First-principles data

ZrIrSb (P-42m) was studied in PET-OMat-S (machine-learned potential), where its stiffness matrix element C44 equals 60.41 GPa, its Γ-point frequency of the computational cell's topmost phonon branch equals 253.4 cm-1, its Poisson's ratio (Hill) equals 0.307, its longitudinal sound velocity vl (polycrystalline) equals 4.628 km/s, its S-wave velocity of the polycrystalline material equals 2.443 km/s and its ΘD (elastic) equals 290.4 K. In experiments on ZrIrSb (F-43m), the longitudinal speed of sound is 4.479 km/s (polycrystal, 97% dense, 295 K, ultrasonic measurement), the transverse speed of sound is 2.486 km/s (polycrystal, 97% dense, 295 K, ultrasonic measurement) and the Debye temperature is 297 K (polycrystal, 97% dense, from elastic constants, from ultrasonic sound speeds). Ba5Ag (No. 123) was studied in MACE-MPA-0 (machine-learned potential), where its stiffness matrix element C44 equals 6.46 GPa, its Poisson's ratio (Hill) equals 0.266, its longitudinal sound velocity vl (polycrystalline) equals 2.295 km/s, its S-wave velocity of the polycrystalline material equals 1.296 km/s and its ΘD (elastic) equals 113.6 K. Within DFT-PBEsol, full-Heusler MnFe2Si is found to have a stiffness matrix element C44 of 185.4 GPa, a largest local magnetic moment (spin contribution) of 2.414 Bohr magnetons and a Poisson's ratio (Hill) of 0.370. Within PET-OMAD-S (machine-learned potential), Nb5Ru3 (No. 123) is found to have a stiffness matrix element C44 of 61.14 GPa, a Poisson's ratio (Hill) of 0.394, a longitudinal sound velocity vl (polycrystalline) of 5.296 km/s, a S-wave velocity of the polycrystalline material of 2.214 km/s and a ΘD (elastic) of 295.7 K. Within PET-MAD-S 1.6 (machine-learned potential), La2Ag3CuAl4 (No. 115) is found to have a stiffness matrix element C44 of 34.01 GPa and a Poisson's ratio (Hill) of 0.323. Ti6RhCu (No. 139) was studied in PET-MAD-S 1.6 (machine-learned potential), where its stiffness matrix element C44 equals 83.44 GPa, its Poisson's ratio (Hill) equals 0.320, its longitudinal sound velocity vl (polycrystalline) equals 5.563 km/s, its S-wave velocity of the polycrystalline material equals 2.862 km/s and its ΘD (elastic) equals 380.3 K. Within PET-OMat-S (machine-learned potential), IrRh2Ni2Al5 (No. 123) is found to have a stiffness matrix element C44 of 113.2 GPa, a Poisson's ratio (Hill) of 0.306, a longitudinal sound velocity vl (polycrystalline) of 5.920 km/s, a S-wave velocity of the polycrystalline material of 3.129 km/s and a ΘD (elastic) of 443.0 K. Within EAM (force field), CoPt2Cu (No. 139) is found to have a stiffness matrix element C44 of 89.86 GPa, a Poisson's ratio (Hill) of 0.374, a longitudinal sound velocity vl (polycrystalline) of 4.210 km/s, a S-wave velocity of the polycrystalline material of 1.891 km/s and a ΘD (elastic) of 271.3 K.